## L21-TiNi2Al, biaxially strained by +1.6% in the (001) plane
GGA-PBEsol results
volume: 12.5 Å³ per atom

## titanium chromium nitride (Ti4CrN4) in I4/m
GGA-PBEsol results
density of states within about 0.2 eV of the Fermi level: 0.339 states/eV per atom
spin polarisation near the Fermi level: -20.26 %
largest spin moment on one atom: 0.401 μB

## Cu6Sn in R-3m, +2.25% biaxial strain in the (10-10) plane
r²SCAN results
volume: 13.1 Å³ per atom

## RuFe2ZnC in P4/mmm, +3.6% uniaxial strain along [001], other dimensions held
PBEsol+SOC results
calculated band gap: 0.00 eV

## Sr2SH2 in P-3m1, [1-100], [0001] shear strain component = +4.5%
WC results
median energy of the optical transitions: 6.222 eV

## magnesium manganese selenide (Mg2MnSe3) in Imm2, under an applied pressure of 2 GPa
HSE06 results
calculated band gap: 2.87 eV

## intermetallic FePtNi14 in Amm2, -2.25% biaxial strain in (100), no Poisson relaxation
HISS results
density of states within about 0.4 eV of the Fermi level: 0.201 states/eV per atom
spin polarisation near the Fermi level: 2.88 %
largest spin moment on one atom: 3.346 μB

## lead aluminum zirconium oxide (PbAl2ZrO6) in R32
MACE-MPA-0 (machine-learned potential) results
lowest optical phonon at the zone centre (negative if imaginary): -245.6 cm⁻¹

## zirconium platinum silicide (ZrPt2Si3) in I4/mmm
r²SCAN results
volume: 16.4 Å³ per atom

## intermetallic Sc4MoIr3 in I4/mmm
MS1 results
remark: doubtful
net magnetic moment: 0.23 μB per atom

## intermetallic LaAu2Li2 in I4/mmm, +1.6% biaxial strain in (001), no Poisson relaxation
TM results
density of states within about 0.2 eV of the Fermi level: 0.481 states/eV per atom
energy relative to the unstrained cell: 3.612 meV/atom
mean in-plane stress, positive in tension: 1.957 GPa

## BaSrCl4 in P4/mmm
TASK results
remark: doubtful
hole mass (harmonic mean over directions): 1.244 m_e

## intermetallic BaNiCu2 in R3m, biaxially strained by -2% in the (0001) plane
MACE-MPA-0 (machine-learned potential) results
volume: 21.0 Å³ per atom

## lanthanum gallium nitride (LaGaN2) in P3121, uniaxial [0001] strain of -2.4%
MACE-MPA-0 (machine-learned potential) results
energy relative to the unstrained cell: 3.725 meV/atom
uniaxial stress, positive in tension: -3.232 GPa

## lead tin mercury selenide (PbSn2HgSe4) in Imma, Imma chemical order, 62% hetero-pairs
HSEsol results
remark: doubtful: it includes the strain energy of another functional's geometry
energy relative to the P2/m order: -0.131 meV/atom

## In2Ga4AsPSb4 in Cm
PET-OMAD-S (machine-learned potential) results
remark: without LO-TO splitting
highest zone-center phonon frequency: 301 cm⁻¹

## intermetallic La2NiSn in Pnma
MACE-MPA-0 (machine-learned potential) results
formation energy: -0.62 eV per atom

## tantalum cobalt selenide (TaCoSe5) in Cmcm
rVV10 results
density of states within about 0.4 eV of the Fermi level: 0.723 states/eV per atom
shear modulus (Hill average): 16.62 GPa
Young's modulus (Hill average): 44.46 GPa
Poisson's ratio (Hill average): 0.337

## In4Ga2P5As in P3m1
GFN1-xTB (tight binding) results
shear modulus (Hill average): 26.96 GPa
Young's modulus (Hill average): 71.27 GPa
elastic constant C11: 102.9 GPa
elastic constant C12: 48.12 GPa
elastic constant C13: 43.76 GPa
elastic constant C33: 123.4 GPa

## Ta2O5 in C2/m, +4.5% shear strain between [001] and [010]
r²SCAN results
remark: doubtful: it relaxed to a cell whose proportions differ from the given one's by over 8%
median energy of the optical transitions: 7.910 eV
energy relative to the unstrained cell: 2.444 meV/atom
shear stress: 0.997 GPa

## LaTaN2O in Fmmm, +0.75% biaxial strain in the (001) plane
HSE06 results
calculated band gap: 1.56 eV
lab value: unstrained LaTaN2O (monoclinic perovskite, C2/m): band gap = 1.95 eV (powder, UV-vis diffuse reflectance)

## Ta2TiSiC4 in P3m1
r²SCAN results
formation energy: -0.18 eV per atom

## intermetallic PdPt5 in C2/m, under an applied pressure of 7.5 GPa
r²SCAN results
density of states within about 0.2 eV of the Fermi level: 1.653 states/eV per atom

## strontium cadmium oxide (SrCd4O5) in C2/m
GGA-PBEsol results
density: 7.475 g/cm³
mean distance to the nearest neighbour: 2.327 Å
lattice constant a: 11.16 Å
lattice constant b: 3.407 Å
lattice constant c: 8.258 Å
β of the conventional cell: 119.1 °

## intermetallic Nb2Fe3Co in R-3m
MACE-MPA-0 (machine-learned potential) results
bulk modulus: 170 GPa

## magnesium cobalt gallium carbide (MgCo6GaC2) in Fm-3m, uniaxial [111] strain of +3%
GGA-PBEsol results
lattice constant a: 7.441 Å
density: 7.611 g/cm³
mean distance to the nearest neighbour: 2.007 Å
shortest distance from Co to its first shell of neighbours: 1.859 Å
longest distance from Co to its first shell of neighbours: 1.862 Å
mean transverse strain: -0.901 %

## yttrium lutetium nitride (YLuN2) in P-3m1
HSE06 results
formation energy: -1.91 eV per atom

## ordered HfSe1.25S0.75 in Pm, Pm chemical order, 54% hetero-pairs
AK13 results
calculated smallest direct gap: 1.251 eV

## ordered W0.5Mo0.5S1.5Se0.5, two-dimensional (2D) nanosheet, uniaxial strain ε_yy = -2%, y in-plane and ⊥ shortest lattice vector
Stillinger-Weber (force field) results
remark: without LO-TO splitting
highest zone-center phonon frequency: 490 cm⁻¹

## Bi2GeO5 in Cmc21, biaxially strained by -3% in the (001) plane
HSE06 results
calculated smallest direct gap: 3.740 eV
lab value: Bi2GeO5 (orthorhombic, Cmc21): optical gap = 3.35 eV (powder, nanostructure, from absorption edge near 370 nm, nanosheet microflowers, UV-vis diffuse reflectance)

## CH4 in I-43m, under an applied pressure of 1.5 GPa
TASK results
remark: doubtful
hole mass (harmonic mean over directions): 1.863 m_e

## francium copper chloride (Fr2CuCl5) in P4/mmm, biaxially strained by +0.75% in the (001) plane
HSE06 results
calculated band gap: 0.00 eV